{"formula": "SnGeSi4N8", "sg": "Pm", "xc": "WC", "hole mass (harmonic mean over directions) [m_e]": 1.273}
{"formula": "ZrTa7", "sg": "P4/mmm", "xc": "EAM (force field)", "volume [Å³/atom]": 18.5}
{"formula": "RuCu5Al", "sg": "R3m", "xc": "PET-OMAD-S (machine-learned potential)", "remark": "without LO-TO splitting", "highest zone-center phonon [cm-1]": 320}
{"formula": "Ba4SbTe2I", "sg": "I4/mmm", "xc": "SG4", "remark": "doubtful", "electron effective mass [m_e]": 0.31}
{"formula": "Fe2MnNi", "sg": "Fm-3m", "xc": "PBEsol", "bulk modulus [GPa]": 177}
{"formula": "AlIn2Se3", "sg": "P1", "case": "+3.6% uniaxial strain along [010], other dimensions held", "xc": "HSE06+D3", "mean distance to the nearest neighbour [Å]": 2.505, "shortest distance from Al to its first shell of neighbours [Å]": 2.421, "longest distance from Al to its first shell of neighbours [Å]": 2.698}
{"formula": "Al5PtNi2", "sg": "I4/mmm", "case": "on the lattice of Fe5PtNi2", "xc": "r2SCAN", "calculated band gap [eV]": 0.00}
{"formula": "ε-tungsten semicarbide", "xc": "PBEsol", "refractive index at 589 nm": 3.295, "refractive index at 193 nm": 2.174}
{"formula": "lead sulphide", "sg": "I4/mmm", "xc": "HSE06", "remark": "doubtful: it includes the strain energy of another functional's geometry", "formation energy [eV/atom]": -0.54, "observed": "PbS (galena, Fm-3m): formation enthalpy = -98.3 kJ/mol (298.15 K)"}
{"formula": "LiNbO3-type lithium metatantalate", "xc": "HSE06", "calculated band gap [eV]": 5.31, "observed": "band gap = 4.8 eV (powder, UV-vis diffuse reflectance)"}
{"formula": "calcite-type FeBO3", "sg": "R-3c", "case": "-1% uniaxial strain along [0001]", "xc": "r2SCAN", "mean transverse strain [%]": 0.208}
{"formula": "BaLuTe2Br", "sg": "P4/mmm", "xc": "PBEsol", "volume [Å³/atom]": 35.5}